First-principles data

DFT-r2SCAN predicts that Zr₆FeIn₂ intermetallic (P6̄2m) has a volume of 21.7 Å³ per atom.
DFT-r2SCAN gives RuO(SO4) (C2/c) a volume of 12.0 Å³ per atom.
r2SCANh gives BaAg2O2 (I41/amd) a volume of 18.5 Å³ per atom.
r2SCANh gives LiCu2PS4 (Pmn21) a volume of 17.9 Å³ per atom.
HSEsol predicts that lithium gold sulfide (Li₃AuS₂) (Ibam) has a volume of 16.6 Å³ per atom. As measured, it has a volume of 17.04 Å³/atom (153 K, diffraction).
DFT-r2SCAN gives niobium molybdenum sulfide (NbMo₆S₈) (R3̄) a volume of 17.3 Å³ per atom.
DFT-r2SCAN gives sodium magnesium silicide (Na₂MgSi) (P4/nmm) a volume of 20.8 Å³ per atom.
DFT-r2SCAN predicts that lanthanum platinum germanide (La₃Pt₄Ge₄) (Imm2) has a volume of 21.8 Å³ per atom.
DFT-r2SCAN gives magnesium scandium aluminum oxide (MgScAlO₄) (R3m) a volume of 10.8 Å³ per atom.
DFT-HSE06 gives cubic perovskite PbGeO₃ a volume of 11.3 Å³ per atom. When PbGeO3 (R-3) is measured, the volume is 17.08 Å³/atom (293 K, diffraction).
DFT-r2SCAN gives lutetium niobium oxide (LuNbO₄) (P2/c) a volume of 11.8 Å³ per atom.
DFT-r2SCAN gives magnesium phosphide (MgP₂) (P2₁/c) a volume of 22.6 Å³ per atom.